First-principles data

SnGeSeTe [Pmm2, no. 25], +0.75% biaxial strain in the (001) plane
functional: LDA
cell volume per atom: 27 Å³/atom

Al5P4As [I-4]
functional: PBEsol
calculated minimum direct energy gap: 1.811 eV

Ti₆NbN₇ [R3̄m, no. 166]
functional: PBE
minimum optical phonon frequency ω_min at the Γ point (imaginary modes negative): 100.2 cm⁻¹

layered perovskite KLaTiO₄, -2% biaxial strain in the (001) plane
functional: CHGNet 0.3.0 (machine-learned potential)
ΔE vs. the undeformed cell: 5.572 meV/atom
half-trace of the in-plane stress tensor (compression negative): -2.873 GPa

AsMn2SbO6 [R3m]
functional: MACE-MPA-0 (machine-learned potential)
cell volume per atom: 13 Å³/atom

InAlNSb [P3m1, no. 156], +4.5% shear strain between [11-20] and [1-100]
functional: r2SCAN
remark: doubtful
mean magnitude of the group velocity on the Fermi surface: 4.788 10⁵ m/s

CsY₂CAs [P4mm, no. 99]
functional: revTPSS
remark: doubtful: it includes the strain energy of another functional's geometry
E_f: -0.4 eV per atom

B1 indium(III) nitride
functional: RPBE
Voigt–Reuss–Hill shear modulus: 89.98 GPa
E_VRH: 224.7 GPa
elastic stiffness c11: 231.8 GPa
elastic stiffness c12: 107.3 GPa
elastic stiffness c44: 115.2 GPa
Poisson's ratio (Hill): 0.248

Ru₅Pt₃ [P6̄m2, no. 187], +2.4% biaxial strain in the (0001) plane
functional: optB88-vdW
DOS near EF (about ±0.2 eV): 1.185 states/eV per atom

CsCaI₂Br [Pmmm, no. 47], +1% biaxial strain in the (001) plane
functional: HSE06@PBE
calculated bandgap energy: 4.7 eV

VSnTe₄ [P3m1, no. 156], spins alternating (0001) planes
functional: PBE+D3(BJ)
cell length a: 3.942 Å
cell length c: 12.34 Å
ρ: 6.799 g/cm³
mean distance to the closest neighbouring atom: 2.832 Å

CaH2O2, sheet
functional: HSE06
calculated minimum direct energy gap: 5.158 eV

InGa₅P₃As₃ [P3m1, no. 156], at 1.5 GPa
functional: PBEsol
electron effective mass m*: 0.04 m_e

Ti₂NbVO₈ [Cmm2, no. 35], +1.2% uniaxial strain along [010]
functional: PBE
distance from O to its farthest first-shell neighbor: 2.093 Å
mean ε_trans: -0.122 %

AgIn₅Se₈ [F4̄3m, no. 216]
functional: PBEsol
cell volume per atom: 26 Å³/atom
lab value: AgIn5Se8 (P-42m): volume 27.86 Å³/atom (diffraction)

delta-MgB₂H₈, +0.5% biaxial strain in the (100) plane
functional: optB86b-vdW
electron effective mass m*: 0.63 m_e